At the DFT-PBEsol level, cubic BaF2 (111) [Fm-3m, #225] (14.4 Å film) shows a calculated E_g of 6.14 eV. In the lab, bulk BaF2 (Fm-3m) shows a band gap of 10.6 eV. According to PBE+D3(BJ), TiCl4 [P2/c, #13] has a G_VRH of 6.86 GPa and a VRH Young's modulus of 17.35 GPa. At the DFT-PBEsol level, AuCuSnBi [Pmm2] shows an electronic DOS in a window of about ±0.4 eV centered on the Fermi energy of 0.408 states/eV per atom. At the DFT-r2SCAN level, SnPdAuIn (11-20) [P3m1, #156] (4.2 Å film) shows a work function of 4.42 eV. At the PBE0@PBE level, ZnK4As2 (11-20) [R-3m, #166] (14.2 Å film) shows a calculated E_g of 1.65 eV. According to DFT-PBEsol, a (0001) film of Ga13C2 (about 12 Å thick, with Al for the outermost Ga) has a mean nearest-neighbour distance of 2.151 Å, a distance between the outermost atomic planes of 10.51 Å and a distance from a substituent to the closest unsubstituted atom of the slab of 1.952 Å. According to r²SCAN+rVV10, a neutral In vacancy defect in a sheet of ordered In0.5Ga0.5Se0.5Te0.5 (36-atom cell, from the pure elements) has an E_f of 2.55 eV. At the DFT (LDA) level, Cr2Nb2CN (110) [P4mm, #99] (6.4 Å film) (remark: doubtful) shows a work function of 4.35 eV. At the MACE-MPA-0 (machine-learned potential) level, PbSiC2 (11-20) [R3m, #160] (6.8 Å film) shows a surface formation energy of 0.07 J/m^2. According to PBE+D4, the (11-20) surface of CaAl2Si2 [P-3m1] (4.1 Å film) has an ionization potential (IP) of 4.38 eV. According to DFT-r2SCAN, S substituting for N (site 4 of 4) in alpha-Si3N4 [P31c] (1 in 16) has a calculated widest gap in the density of states around E_F of 4.480 eV and a calculated ε(lowest unoccupied) − ε(highest occupied) of 0.000 eV. Experiment gives undoped Si3N4 (P31c) an optical gap of 5.6 eV (powder, diffuse reflectance edge). According to DFT-PBE, MgSiO3 [Pnma] has a calculated min. direct gap of 5.535 eV. In the lab, MgSiO3 (enstatite, Pbca) shows a band gap of 8.8 eV (300 K, normal-incidence specular reflectance).